Simulation summary

Calculations on Gd₃Ni₇P₄ in C2/m, No. 12 with PBE+U yield a maximum spin magnetic moment on a single atom of 6.890 Bohr magnetons.

Calculations on MgCd3O4 in P3m1 (+1% uniaxial strain along [0001]) with AM05 (remark: doubtful: the gap is so narrow that the bands may be crossed or inverted) yield a calculated Eg (direct) of 0.116 eV.

With DFT (PBEsol), we obtain for AuAg3 in Pm-3m (on the lattice of AuZn3) a bulk modulus B of 267 GPa.

Calculations on HfZrPdP in P2₁/m, No. 11 with DFT (PBE) yield a theoretical density of 9.362 g/cm³, a mean nearest-neighbour distance of 2.590 angstrom, a unit cell dimension a of 5.441 angstrom, a unit-cell parameter b of 3.710 angstrom, a cell parameter along the c axis of 7.630 angstrom and a lattice parameter β (conventional cell) of 110.3 degrees.

With DFT (PBE), we obtain for ZrSi₄GeN₈ in I-4, No. 82 (+1.6% biaxial strain in the (001) plane, other dimensions held) a strain energy Es of 8.520 meV per atom and an avg. in-plane stress (+ = tension) of 7.601 GPa.

Calculations on CoCu in P3m1, No. 156 with DFT (PBE) yield a magnetic moment of 0.8 μB/atom.

With r2SCAN+D3(BJ)-ATM, we obtain for LiAuO in I4/mmm a lowest q = 0 optical phonon frequency ν_opt (minus sign if imaginary) of 52.93 cm⁻¹.

Calculations on TiMoSe₄ in P-6m2, No. 187 with PBE+D3(BJ) yield an atomic volume of 20 Å³/atom.

With r2SCAN meta-GGA, we obtain for Rh₅B₄ in P6₃/mmc, No. 194 (at 20 GPa) an electronic DOS in a window of about ±0.4 eV centered on the Fermi energy of 0.289 states/eV per atom.

Calculations on L12 FePd3 in Pm-3m with PET-OMat-S (machine-learned potential) yield a lowest q = 0 optical phonon frequency ν_opt (minus sign if imaginary) of 129.1 cm⁻¹.

With MACE-MPA-0 (machine-learned potential), we obtain for Sc3InN4 in C2/c an atomic volume of 12 Å³/atom.

With DFT (PBE), we obtain for YSc in P-6m2 (-1.2% biaxial strain in the (0001) plane) (remark: without LO-TO splitting) an ω_max(Γ) of 182 cm⁻¹.

With DFT (PBEsol), we obtain for a freestanding sheet of BiSb₃Se₆ an ionization energy of 5.5 eV.

With HSE06@PBE, we obtain for hafnium(IV) chloride in P2/c, No. 13 (+2% uniaxial strain along [100], other dimensions held) a calculated energy band gap of 5.5 eV.

Calculations on Ni₆BGa₂ in P-62m, No. 189 (on the lattice of Ni6BSi2) with rVV10 yield a DOS at the Fermi level of 0.657 states/eV per atom.

In the lab, Fe (Im-3m) shows a volume of 11.78 Å³/atom (diffraction). Calculations on elemental iron in Fm-3m, No. 225 with SevenNet-l3i5 (machine-learned potential) yield an atomic volume of 11 Å³/atom.

With DFT (PBE), we obtain for Mg6ZnO7 in R-3m (-1.6% uniaxial strain along [0001]) an effective mass of electrons of 0.43 m_e.

With rVV10, we obtain for NbSeTe in P63mc (remark: doubtful) an electronic DOS in a window of about ±0.4 eV centered on the Fermi energy of 0.770 states/eV per atom.

With SevenNet-l3i5 (machine-learned potential), we obtain for NaDyPd6O8 in Pm-3 a ΔEf of -1.1 eV per atom.

Calculations on GaAl₂Sb₃ in Imm2, No. 44 with DFT (PBE) (remark: doubtful: it includes the strain energy of another functional's geometry) yield a ΔEf of -0.2 eV per atom.

With DFT (PBE), we obtain for SrPbTi₂O₆ in I-42m, No. 121 (remark: doubtful) a hole eff. mass (directional harmonic avg.) of 1.018 m_e.

Calculations on Th₂Ag in I4/mcm, No. 140 (on the lattice of Th2Cu) with DFT-LDA yield an electronic DOS in a window of about ±0.2 eV centered on the Fermi energy of 1.131 states/eV per atom.

Calculations on SnPbCd2Zn4Te8 in Pm (-1.2% biaxial strain in the (010) plane) with r2SCAN meta-GGA yield an atomic volume of 32 Å³/atom.

Calculations on TiRh3 in Pm-3m with DFT (PBEsol) (remark: doubtful) yield a mean magnitude of the group velocity on the Fermi surface of 4.147 10⁵ m/s.

Calculations on hafnium zirconate in Pmmn, No. 59 (-1% biaxial strain in the (001) plane) with vdW-DF-cx yield an effective mass of electrons of 0.94 m_e.

With DFT (PBEsol), we obtain for AgCu₂Al in Imm2, No. 44 (-2.4% uniaxial strain along [001]) an atomic volume of 13 Å³/atom.

Calculations on CsRbSnF₆ in P-3m1, No. 164 (P-3m1 order with 100% unlike pairs) with DFT (PBE) yield an effective mass of electrons of 0.67 m_e.

With PET-OMat-S (machine-learned potential), we obtain for MnCoPt3Pd3 in P-4m2 (-3.6% uniaxial strain along [001]) an atomic volume of 15 Å³/atom.

With LDA (VWN), we obtain for MnBi₂P₂I₂ in R-3m, No. 166 (remark: doubtful) an electronic DOS in a window of about ±0.2 eV centered on the Fermi energy of 0.200 states/eV per atom and a spin polarization P close to the Fermi level of -14.84 %.

Calculations on WAsBr in P-6m2, No. 187 with LDA (VWN) yield an electronic DOS in a window of about ±0.2 eV centered on the Fermi energy of 0.772 states/eV per atom.

Calculations on MgAu₂Al in P6₃/mmc, No. 194 (-3% uniaxial strain along [0001], other dimensions held) with DFT (PBE) (remark: doubtful: the k-mesh, or the interpolation on it, may be too coarse) yield an electronic DOS in a window of about ±0.2 eV centered on the Fermi energy of 0.220 states/eV per atom.

Calculations on anatase TiO2 in I41/amd (at 8 GPa) with DFT (PBE) yield a volumetric strain of -4.330 %.